We ran r2SCAN meta-GGA on an isolated B solute atom in Hf4NbC5 (R-3m, rhombohedral) and found that its E_sol(B_C) is 0.21 eV, its C-site substitutional solution enthalpy of B at solute saturation is 0.90 eV and its change in supercell volume on replacing one carbon atom with boron is 2.3 Å3. We ran r2SCAN meta-GGA on interstitial Ga in FeNi7 (Fm-3m) (remark: with one Fe atom pushed out of its site, with the framework broken) and found that its Ga binding energy (one added atom) is -3.64 eV. When Hf4ZnN2 (Cmcm, orthorhombic) is calculated with r2SCAN, with faces that a learned potential relaxed and DFT didn't, the E_f (5 nm NP, from slabs relaxed by MLIP, not DFT) is -0.965 eV atom⁻¹. We ran r2SCAN+rVV10 on Tl2MgSnSe4 (I-42m, tetragonal) and found that its mass per unit volume is 6.54 g/cm³, its energy above the convex hull of competing phases is -6 meV/atom and its E_coh per atom is 3.33 eV atom⁻¹. We ran r2SCAN meta-GGA on MnCo6Al5 (P-3m1) and found that its G is 113 GPa and its Young's modulus is 282 GPa. When Zn5TeSe4 (R3m) is calculated with G₀W₀@r2SCAN (with r2SCAN's spin-orbit coupling added), the calculated smallest direct gap from G0W0 with spin-orbit coupling is 1.47 eV and the calculated direct QP gap minus fundamental QP gap (G_0W_0, SOC included) is 0.00 eV. When Lu11Y12HfO26(O2)11 (P1, triclinic) is calculated with r2SCAN meta-GGA, the E_form is -3.21 eV atom⁻¹. When In4GeS4 (Pa-3, cubic) is calculated with r2SCAN meta-GGA, the electron density-of-states effective mass is 0.17 mₑ, the density of states effective mass of holes m_dh is 2.71 mₑ, the closest approach in energy of the next band to the lowest conduction band in the vicinity of the CBM is 0.97 eV, the minimum directional electron effective mass is 0.18 mₑ, the largest principal value of the conduction-band effective mass tensor is 0.18 mₑ and the energy of the lowest opposite-spin conduction state above the conduction band minimum is 0.00 eV. When CaMoO3 (Pnma) is calculated with GGA-PBEsol, the E_form is -2.46 eV atom⁻¹. In experiments on it, the formation enthalpy is -296 kcal/mol (298 K). When AgZn2InS4 (I-42m, tetragonal) is calculated with a fit to the RPA's screening (on r2SCAN's bands), the range-separation parameter μ is 1.25 Å⁻¹. We ran r2SCAN+rVV10 on the (100) surface of Cs8Cu16V7WSe32 (P1) and found that its surface energy γ is 0.54 J/m2. When nickel incorporated on the indium sublattice in ordered In0.2Ga0.8Sb (R3m, rhombohedral) is calculated with r2SCAN+rVV10, against HSE06's band edges, the acceptor level above the VBM is 0.10 eV and the ionisation energy of the defect's deepest level with respect to the closer band edge is 0.10 eV. When beta-CdP2 (P43212) is calculated with HSE06 hybrid DFT, the calculated E_g is 2.13 eV. In the lab, it shows a band gap of 2.02 eV (single crystal, 293 K). We ran r2SCAN meta-GGA on CdTi(BO3)2 (R-3) and found that its bulk modulus B_0 is 155 GPa. We ran r2SCAN meta-GGA on a (100) slab of Zr6ZnGa (Pm-3, cubic) and found that its surface energy γ is 1.82 J/m2. When a (001) slab of V3Rh2 (I4/mmm, tetragonal) is calculated with r2SCAN meta-GGA, the surface energy γ is 1.76 J/m2.